Task: estimate the hybrid DFT (HSE06) result for rock-salt gallium nitride(001) [Fm$\bar{3}$m, #225] (6.4 Å thin film).
Answer: ionization potential 5.21 eV
In the lab, GaN (P63mc) shows an ionisation energy of 7.5 eV (p-type; sum of electron affinity and band gap).

Task: estimate the DFT (PBE) result for fluorite cadmium fluoride(111) [Fm$\bar{3}$m, #225] (15.9 Å thin film).
Answer: surface energy 0.32 J/m2

Task: estimate the MACE-MPA-0 (machine-learned potential) result for an Y substitutional on Hf (Y$_\text{Hf}$) in C$_2$HfTa [R$\bar{3}$m, #166] (1-in-7 replacement).
Answer: substitution energy 1.78 eV

Q: What does DFT (r2SCAN) give for a Hf substitutional on Ti (Hf$_\text{Ti}$) in InNi$_2$Ti [Fm$\bar{3}$m, #225] (12.5% Hf doping)?
A: The lattice constant a is 6.092 Å, the mean distance from the doped site to its 8 nearest neighbours is 2.679 Å and the change in volume per atom is 1.002 %.

Q: What does DFT (PBEsol) give for InGaAl2Se6 [R3]?
A: The lattice constant a is 6.541 Å and the lattice constant c is 17.61 Å.

Q: What does DFT (PBE) give for a neutral Fe-on-N antisite (Fe$_\text{N}$) in Fe$_7$MnN$_2$ [P4/mmm, #123] (40-atom supercell)?
A: The density of states within about 0.4 eV of the Fermi level is 0.997 states/eV per atom, the spin polarisation near the Fermi level is -24.88 %, the net spin moment of the cell is 75.45 μB and the largest spin moment on one atom is 3.591 μB.

Task: estimate the rVV10 result for HfSi$_8$Ta$_3$Ti$_4$ [Pmm2, #25].
Answer: density of states within about 0.4 eV of the Fermi level 0.597 states/eV per atom

Q: What does DFT (PBEsol) give for Ga$_2$Li$_3$(0001) [R$\bar{3}$m, #166] (4.6 Å thin film)?
A: The work function is 2.80 eV.

Task: estimate the DFT (PBE) result for MnP-type platinum monogermanide [Pnma, #62].
Answer: density of states within about 0.2 eV of the Fermi level 0.270 states/eV per atom

Q: What does DFT-LDA give for HfPtSi$_2$ [Pmc2$_1$, #26] (with -1.2% equibiaxial strain parallel to (010) in the ordered crystal's frame) (remark: doubtful: the average over energy may be far from the value at the Fermi level itself, and can even change the other way)?
A: The density of states within about 0.4 eV of the Fermi level is 0.463 states/eV per atom.

Q: What does DFT (r2SCAN) give for C49-titanium disilicide(001) (7.1 Å thin film) (remark: doubtful: it includes the strain energy of another functional's geometry)?
A: The surface energy is 1.69 J/m2.

Q: What does optB88-vdW give for a neutral Zr monovacancy (V$_\text{Zr}$) in polar orthorhombic zirconia (24-atom supercell) (remark: doubtful: the moment doesn't fit the electron count, so bands are partly filled on this k-mesh)?
A: The net spin moment of the cell is 2.995 μB and the largest spin moment on one atom is 0.729 μB.

Task: estimate the PET-OMat-S (machine-learned potential) result for substitutional Li (Li$_\text{Au}$) in Au (gold) [I4/mmm, #139] (+1.6% (001) epitaxial strain, dopant fraction 1/27).
Answer: substitution energy -1.62 eV

Q: What does r2SCANh give for a P substitutional on Se (P$_\text{Se}$) in Bi$_2$O$_2$Se (bismuth oxyselenide) [I4/mmm, #139] (1-in-5 replacement) (remark: doubtful)?
A: The net spin moment of the cell is 1 μB.

Task: estimate the PET-OMat-S (machine-learned potential) result for ordered GaAs$_{0.8}$Sb$_{0.2}$ [Imm2, #44].
Answer: volume 25.0 Å³/atom

Task: estimate the DFT (PBEsol) result for a (100) film of PtTi (≈9 Å thick, Pt → Ni substitution at the outermost Pt sites).
Answer: work function 4.10 eV

Task: estimate the rev-vdW-DF2 result for a sheet of BiBr$_3$ (bismuth bromide) [C2/m, #12] (2-layer slab).
Answer: theoretical smallest direct gap 2.797 eV

Task: estimate the MACE-MPA-0 (machine-learned potential) result for the (11-20) surface of CuNiSeTe [R3m] (7.3 Å film).
Answer: surface energy 0.10 J/m2

Task: estimate the DFT (PBEsol) result for a Te substitutional on I (Te$_\text{I}$) in ordered K$_{0.5}$Na$_{0.5}$I [R$\bar{3}$m, #166] (1-in-14 replacement).
Answer: lattice constant a 4.767 Å, lattice constant c 22.99 Å, mean distance from the doped site to its 6 nearest neighbours 3.384 Å and change in volume per atom 0.128 %

Task: estimate the DFT (r2SCAN) result for the (11-20) surface of CsLuS2 [R-3m] (5.9 Å film).
Answer: surface energy 0.66 J/m2

Task: estimate the DFT (PBEsol) result for a neutral Mg monovacancy (V$_\text{Mg}$) in ordered Mg$_{0.5}$Cd$_{0.5}$Sn$_{0.5}$Si$_{0.5}$O$_3$ [R3, #146] (70-atom supercell).
Answer: net spin moment of the cell 2 μB and largest spin moment on one atom 0.093 μB

Q: What does HSE06@PBE give for an Ag substitutional on Cd (Ag$_\text{Cd}$) in hexagonal CdH$_2$O$_2$ (16.7% Ag doping) (remark: doubtful)?
A: The theoretical widest gap near the Fermi level is 2.011 eV.
In experiments on CdH2O2 (P-3m1), the band gap is 4.45 eV (nanostructure, 40 nm, optical absorption).

Task: estimate the DFT (PBE) result for Al$_3$As$_2$N(100) [I$\bar{4}$m2, #119] (3.8 Å thin film).
Answer: mean distance to the nearest neighbour 2.135 Å, distance between the film's outermost nuclei 4.070 Å and shortest distance between two atoms 1.818 Å

Task: estimate the HSE06@PBE result for the (010) surface of demicheleite-(I) (BiSI) [Pnma] (8.3 Å film).
Answer: theoretical smallest direct gap 2.820 eV
Experiment gives bulk BiSI (Pnma) a smallest direct gap of 1.63 eV (room-temperature photoluminescence peak).

Q: What does DFT (r2SCAN) give for a neutral N monovacancy (V$_\text{N}$) in willemite-II silicon nitride (supercell of 28 atoms, under silicon-rich conditions)?
A: The formation energy is 3.83 eV.

Q: What does DFT (PBE) give for the (001) facet of argutite (germanium dioxide) (8.7 Å thin film)?
A: The surface energy is 1.85 J/m2.

Q: What does r2SCAN+D4 give for the (111) surface of α′-Ag3In [Pm-3m] (9.8 Å film)?
A: The work function is 4.40 eV.

Q: What does DFT (PBEsol) give for orthorhombic iron tetraboride?
A: The volume is 7.1 Å³/atom.
In experiments on it, the volume is 7.28 Å³/atom (diffraction).

Task: estimate the hybrid DFT (HSE06) result for a sheet of ordered W$_{0.5}$Mo$_{0.5}$Te$_{1.5}$S$_{0.5}$ (remark: doubtful: this k-mesh is coarse for a metal).
Answer: work function 5.13 eV

Q: What does HSE06@PBE give for the (100) surface of YTaO4 [P21] (15.3 Å film)?
A: The electron affinity is 3.23 eV.

Q: What does MACE-MPA-0 (machine-learned potential) give for monoclinic titanium monoxide?
A: The volume is 10.9 Å³/atom.
As measured, it has a volume of 10.80 Å³/atom (diffraction).

Q: What does DFT (PBE) give for GaP (gallium phosphide) [R$\bar{3}$m, #166]?
A: The volume is 21.0 Å³/atom.
Experiment gives GaP (F-43m) a volume of 20.24 Å³/atom (diffraction).